Formula  Symmetry  System  observed  Method  Remark  Result
NiFe2  Fm-3m  -  -  r²SCAN  -  density of states within about 0.2 eV of the Fermi level 0.760 states/eV per atom; mean Fermi velocity 3.510 10⁵ m/s; spin polarisation near the Fermi level -66.01 %; largest spin moment on one atom 3.078 μB
AlPN2  P-6m2  -  -  PBEsol+D3  -  density of states within about 0.2 eV of the Fermi level 0.380 states/eV per atom; mean Fermi velocity 5.091 10⁵ m/s
CsCl-type TiZn  -  under biaxial strain of -0.8% in the (001) plane  -  WC  -  energy relative to the unstrained cell 0.457 meV/atom; mean in-plane stress, positive in tension -0.571 GPa
ordered Hf0.4Zr0.6S2  -  2D sheet, strained +1.2% along both in-plane axes  -  HSE06@PBE  -  calculated band gap 2.36 eV
Al2CS  P3m1  -  -  PBEsol  -  calculated band gap 1.55 eV
GeSiO4  C2  +0.75% biaxial strain in the (001) plane  -  LDA  -  calculated smallest direct gap 3.851 eV
Mg5ZnS6  C2/m  +2% uniaxial strain along [100], other dimensions held  -  WC  -  hole mass (harmonic mean over directions) 0.698 m_e; energy relative to the unstrained cell 3.088 meV/atom; uniaxial stress, positive in tension 2.798 GPa
Ag4CuAl5  P-6m2  +1.12% shear strain between [11-20] and [0001]  -  LDA  -  density of states within about 0.2 eV of the Fermi level 0.263 states/eV per atom; energy relative to the unstrained cell 0.262 meV/atom; shear stress 0.473 GPa
Ru7Cu  P4/mmm  -  -  LDA  -  density of states within about 0.2 eV of the Fermi level 1.725 states/eV per atom
BiSbSTe2  -  2D sheet  -  HSE06  doubtful  electron affinity 4.60 eV
C15 NbCo2  -  -  formation enthalpy -13.7 kcal/mol (298 K)  MACE-MPA-0 (machine-learned potential)  -  formation energy -0.16 eV per atom
Li6CoMnN4  I222  +1.5% biaxial strain in the (001) plane  -  WC  doubtful  density of states within about 0.4 eV of the Fermi level 0.416 states/eV per atom; energy relative to the unstrained cell 3.906 meV/atom; mean in-plane stress, positive in tension 4.559 GPa
ordered Sn0.25Ge0.25Si0.5O2  Pm  under biaxial strain of -1% in the (010) plane  -  SevenNet-0 (machine-learned potential)  -  volume 9.4 Å³ per atom
MnRu2Co  P3m1  -  -  LDA (VWN)  -  calculated band gap 0.00 eV
α-titanium  -  -  -  revTPSS  -  density of states within about 0.2 eV of the Fermi level 1.013 states/eV per atom
CaSnO2  P4mm  -  -  PBEsol  -  elastic constant C33 23.41 GPa; elastic constant C44 2.69 GPa
CuAu-type copper indium selenide  -  under biaxial strain of -1% in the (001) plane  unstrained CuInSe2 (I-42d): volume 24.26 Å³/atom (diffraction)  r²SCAN  -  volume 24.4 Å³ per atom
Cs2AuInCl6  Pmn2_1  -  -  PBE  -  formation energy -1.26 eV per atom
BeCd2ZnSe4  Pmm2  -  -  PBEsol  -  calculated band gap 1.08 eV
MoCrS2Se2  P3m1  -2.4% biaxial strain in the (0001) plane  -  rev-vdW-DF2  -  hole mass (harmonic mean over directions) 2.459 m_e; energy relative to the unstrained cell 16.03 meV/atom; mean in-plane stress, positive in tension -5.915 GPa
FeCo2Ni  Cmmm  -  -  MACE-MPA-0 (machine-learned potential)  -  lowest optical phonon at the zone centre (negative if imaginary) 87.33 cm⁻¹
Zr2N2O  I4/mmm  at a pressure of 1.5 GPa  -  PBEsol  -  change in volume -0.948 %
ordered RuSn0.25Si0.75  R3  -  -  rSCAN  -  formation energy -0.42 eV per atom
ordered In0.5Ga0.5N  P3m1  at a pressure of 6 GPa  In0.5Ga0.5N (alloy, wurtzite, P63mc): band gap 1.75 eV (film, 295 K, optical absorption)  GW (G0W0@LDA)  -  calculated band gap 1.04 eV